With PBE0@PBE, we obtain for Ga₃P₂As [P4̄m2] ([100] axis strained uniaxially by +0.75%) a theoretical smallest direct gap of 2.715 eV.
With RPBE, we obtain for ordered Mg₀.₅Zn₀.₅O [P3m1] (-2.4% strain along the [112̄0] axis, no transverse cell relaxation) a theoretical smallest direct gap of 1.793 eV. Measurements on Mg0.5Zn0.5O (alloy, P63mc) find a band gap of 4.5 eV (film).
Calculations on ordered AlTe₀.₅Se₀.₂₅S₀.₂₅ [P3m1] (+3% (0001) biaxial strain, out-of-plane dimension fixed) with B3PW91 yield a theoretical smallest direct gap of 2.054 eV.
Calculations on GeSi11 [Cm] (+1.2% biaxial strain in the (001) plane) with HSE06@PBE yield a theoretical smallest direct gap of 1.502 eV.
With LDA, we obtain for ordered SnS₀.₈₇₅Se₀.₁₂₅ [Fmm2] (fixed Pb₈S₇Se cell) (remark: doubtful) a theoretical smallest direct gap of 0.872 eV.
Calculations on the tin lead zirconium oxide Sn₂PbZrO₆ [Fm3̄m] with GW (G0W0@PBE) yield a theoretical smallest direct gap of 2.236 eV.
Calculations on ordered SrZr₀.₅Ti₀.₅O₃ [P4/mmm] (at 15 GPa) with PBE0 yield a theoretical smallest direct gap of 4.879 eV.
With HSE06@PBE, we obtain for ZrS2 [P-3m1] a theoretical smallest direct gap of 2.575 eV.
With PBE, we obtain for tetragonal zirconium(IV) oxide ([110] axis strained uniaxially by -0.75%) a theoretical smallest direct gap of 4.155 eV. When ZrO2 (tetragonal, P42/nmc) is measured, the smallest direct gap is 5.87 eV (film, nanostructure, 5 nm layers in Al2O3 nanolaminate, Al2O3 absorption subtracted, optical transmission and reflection).
With HSE06@PBE, we obtain for ordered Ga₀.₅Al₀.₅Sb [P3m1] a theoretical smallest direct gap of 0.791 eV.
With HSE03, we obtain for MoCrS₂Se₂ [P3m1] (-2.4% (0001) biaxial strain) a theoretical smallest direct gap of 1.129 eV.
Calculations on the indium gallium nitride InGa₂N₃ [I4̄m2] with PBEsol yield a theoretical smallest direct gap of 0.660 eV.
Calculations on aluminium nitride [P6̄m2] with AM05 (remark: doubtful: the gap is so narrow that the bands may be crossed or inverted) yield a theoretical smallest direct gap of 1.477 eV. Measurements on AlN (F-43m) find a smallest direct gap of 5.93 eV (film, spectroscopic ellipsometry).
With B3LYP, we obtain for Al₄NPAs₂ [R3m] (at 3 GPa) a theoretical smallest direct gap of 0.929 eV.
With PBEsol, we obtain for InGa4AlAs6 [P3m1] a theoretical smallest direct gap of 0.197 eV.
Calculations on GeSi3 [P3m1] (+1.6% uniaxial strain along [0001], other dimensions held) with PBE0@PBE yield a theoretical smallest direct gap of 1.921 eV.
With PBE+U, we obtain for the barium tin titanium oxide Ba₂SnTiO₆ [P4/mmm] (fixed Sr₂SnTiO₆ cell) a theoretical smallest direct gap of 2.455 eV.
Calculations on boron nitride [F4̄3m] (+2% (001) biaxial strain, out-of-plane dimension fixed) with HSE06@PBE yield a theoretical smallest direct gap of 10.13 eV. As measured, BN (hexagonal (h-BN), P63/mmc) has a smallest direct gap of 6.4 eV (film, 300 K, photocurrent spectroscopy).
With HSE06@PBE, we obtain for Ga₂Ge₂O₇ [Fd3̄m] a theoretical smallest direct gap of 2.287 eV.
With PBE, we obtain for Hf₃GeO₈ [P4̄3m] a theoretical smallest direct gap of 4.352 eV.
Calculations on LiBO2 [I-42d] (-0.5% uniaxial strain along [001]) with GLLB-SC yield a theoretical smallest direct gap of 12.18 eV. In the lab, unstrained LiBO2 (P21/c) shows an optical gap of 7.56 eV (vacuum-UV transmission cutoff).
Calculations on TiO2 [Pca21] (on the lattice of HfO2) with optB88-vdW yield a theoretical smallest direct gap of 1.940 eV. In experiments on unstrained TiO2 (anatase, I41/amd), the smallest direct gap is 3.5 eV.
Calculations on Ge3N4 [I-43d] with r2SCAN yield a theoretical smallest direct gap of 2.374 eV.
Calculations on the thallium aluminum selenide TlAlSe₂ [I4/mcm] (+1.5% (100) biaxial strain) with GW (G0W0@PBE) yield a theoretical smallest direct gap of 1.194 eV.